Ag2 F5 H2 (010) surface (space group Immm), 9.6 Å thick film by SevenNet-0 (machine-learned potential) -> surface energy 0.09 J/m²
Rh2 Sn1 Y1 (space group P4/mmm), Sb-on-Sn substitution, on 1 of 8 sublattice sites by r²SCAN -> energy of substitution 0.25 eV
Cu2 Rb2 S4 Zr1 (space group P1̄), Ra-on-Rb substitution, on 1 of 6 sublattice sites by r²SCAN -> cell parameter a 3.831 Å, unit-cell edge length b 7.324 Å, c-axis length 7.662 Å, mean dopant–neighbour distance over the 13 closest atoms 3.503 Å, lattice volume change on a per-atom basis -0.428 %
Ba3 O9 Sr1 Ta2 (space group P3̄m1), Ge-on-Ta substitution, on 1 of 4 sublattice sites by LC-ωPBE -> calculated widest band gap in the vicinity of the Fermi level 5.598 eV, calculated highest occupied to lowest unoccupied eigenvalue gap 0.000 eV, net μ_spin per cell 1 μB, highest spin magnetic moment among all atomic sites 0.294 μB
Ag2 Ba1 Ga1 Ge1 (100) surface (space group P4/nmm), 4.5 Å thick film by r²SCAN -> nearest-neighbor distance averaged over all atoms 2.708 Å, slab thickness d between the centres of the outermost atoms 2.824 Å, minimum interatomic distance 2.512 Å
Au3 Cu1 Mg4 (space group R3̄m) by r²SCAN -> cell parameter a 4.571 Å, c-axis length 22.50 Å
Ge3 Ni2 O8 (110) surface (space group C2/m), 9.8 Å thick film by rigid-ion Morse (force field) -> surface energy 1.66 J/m²
PbCd5S2Se4 (space group Cm), neutral H interstitial, 36-atom cell, from the pure elements by r²SCAN+rVV10 (remark: doubtful: it includes the strain energy of another functional's geometry) -> formation energy 1.29 eV
Co1 Ir3 Nb4 (space group Pm) by PBEsol -> density of states within about 0.4 eV of the Fermi energy 0.757 states/eV per atom
ζ-V₄C₃ (101̄1) surface, 10.0 Å thick film by r²SCAN+D3(BJ)-ATM -> workfunction 4.77 eV
Rh3 Si1 Y2 (space group P6₃/mmc), neutral missing Rh atom, 36-atom supercell by vdW-DF-C09 -> density of states within about 0.4 eV of the Fermi energy 0.537 states/eV per atom
NiCl2 (space group P63mc) by LDA -> total magnetic moment per atom 0.67 μB/atom
C2 N2 S2 Sn1 (space group P1̄) by LDA -> calculated widest band gap in the vicinity of the Fermi level 2.254 eV, calculated highest occupied to lowest unoccupied eigenvalue gap 2.254 eV; vs measured: optical gap 3.37 eV (powder, diffuse reflectance)
Au3 Yb1 (001) surface (space group Pmmn), 15.6 Å thick film by PBEsol (remark: doubtful) -> density of states within about 0.2 eV of the Fermi energy 3.067 states/eV per atom
As1 Ba1 (space group P6̄2m) by SCAN+rVV10 (remark: doubtful: it includes the strain energy of another functional's geometry) -> ΔHf -1.26 eV per atom
Mn5Si3-type Zr5Si3 (space group P63/mcm) by rev-vdW-DF2 -> density of states within about 0.4 eV of the Fermi energy 0.531 states/eV per atom
Nb1 S2 Se2 W1 (space group Cm) by r²SCAN+D3(BJ) -> cell parameter a 25.74 Å, unit-cell edge length b 3.321 Å, c-axis length 5.752 Å
Hf4AuC2P (space group P-6m2) by r²SCAN -> volume 15.8 Å3/atom
SrAl2Te4 (space group P4/nbm), (100) surface, 12.3 Å film by TASK -> EA 2.75 eV
Ba3SrNb2O9 (space group P-3m1), Cl substituting for O (6-fold site), 1 in 18 by LAK (remark: doubtful: it includes the strain energy of another functional's geometry) -> energy of substitution 3.04 eV
Al1 Cu4 Sc5, (101) slab, roughly 13 Å in thickness, a {510} face of the cubic parent, outermost copper substituted with silver by PBEsol -> density of states within about 0.2 eV of the Fermi energy 0.875 states/eV per atom, near-EF spin polarization 1.33 %, highest spin magnetic moment among all atomic sites 0.081 μB
Ge2Sb4S3Te5 (space group Cm), Al substituting for Ge (site 2 of 2), 1 in 6 by r²SCAN+rVV10 (remark: doubtful: the moment doesn't fit the electron count, so bands are partly filled on this k-mesh) -> net μ_spin per cell 0.778 μB, highest spin magnetic moment among all atomic sites 0.145 μB
Al4 Ga4 N7 P1 (space group Cm), neutral missing Ga atom (site 2 of 4), 32-atom supercell by r²SCAN (remark: doubtful: the moment doesn't fit the electron count, so bands are partly filled on this k-mesh) -> net μ_spin per cell 2 μB, highest spin magnetic moment among all atomic sites 0.524 μB
YVO4 (space group I41/amd), Au substituting for Y, 1 in 6 by HSE06 -> cell parameter a 6.976 Å, c-axis length 6.417 Å, mean dopant–neighbour distance over the 8 closest atoms 2.430 Å, lattice volume change on a per-atom basis -1.726 %